First-principles data

crystal & symmetry & case & experimental value & theory & remark & result \\
\hline
PbSn2C3 & P3m1 & - & - & DFT (PBE) & - & lowest optical phonon at the zone centre (negative if imaginary) 69.05 cm⁻¹ \\
orthorhombic Ag₂In & Pmm2, orthorhombic & - & - & DFT (PBE) & - & longest distance from In to its first shell of neighbours 3.530 Å \\
orthorhombic NiGe & - & +2% equibiaxial strain in (001) & - & DFT (PBEsol) & - & calculated band gap 0.00 eV \\
rhombohedral NiTiO₃ & R3c, rhombohedral & -1% equibiaxial strain in (0001) & unstrained NiTiO3 (R-3): volume = 10.11 Å³/atom (diffraction) & r2SCAN meta-GGA & - & volume 9.9 Å³/atom \\
orthorhombic Ba₂TiSnO₆ & Pmm2, orthorhombic & +1.2% equibiaxial strain in (100) & - & DFT (PBE) & doubtful & hole mass (harmonic mean over directions) 1.152 m_e \\
AgIn & P3m1 & +1.6% biaxial strain in the (0001) plane & - & SCAN & doubtful: the k-mesh, or the interpolation on it, may be too coarse & density of states within about 0.2 eV of the Fermi level 0.326 states/eV per atom \\
hexagonal AgZn & P-6m2, hexagonal & - & AgZn (β-brass (B2), Pm-3m): formation enthalpy = -6.27 kJ/mol (298 K) & DFT-LDA & - & energy of formation -0.05 eV/atom \\
trigonal Hf₃SnS₃Se₅ & P3m1, trigonal & - & - & PBE+D3(BJ) & - & energy of formation -1.23 eV/atom \\
CuAu-ordered Ga₂PAs & - & - & - & DFT (PBEsol) & - & mean electron mass 0.07 m_e \\
trigonal MgCdS₂ & P3m1, trigonal & - & - & MACE-MPA-0+D3(BJ) (machine-learned potential) & - & volume 23.8 Å³/atom \\
rhombohedral InP & R-3m, rhombohedral & - & InP (F-43m): volume = 25.41 Å³/atom (diffraction) & DFT (PBE) & - & volume 26.7 Å³/atom \\
AlBNAs & P3m1 & at 5 GPa & - & DFT (PBE) & - & calculated band gap 0.47 eV \\
TaPt3 & Pmmn & -3% biaxial strain in the (001) plane & - & r2SCAN meta-GGA & - & density of states within about 0.2 eV of the Fermi level 0.522 states/eV per atom; energy relative to the unstrained cell 44.34 meV/atom; mean in-plane stress, positive in tension -15.57 GPa \\
t-Se & - & - & band gap = 1.81 eV & PBE+D3(BJ) & - & calculated band gap 0.45 eV \\
MgAl2S4 & Fd-3m & +1% biaxial strain in the (001) plane & - & DFT (PBEsol) & - & energy relative to the unstrained cell 0.897 meV/atom; mean in-plane stress, positive in tension 0.815 GPa \\
hexagonal WTaSe₂Te₂ & P-6m2, hexagonal & - & - & rev-vdW-DF2 & - & volume 23.7 Å³/atom \\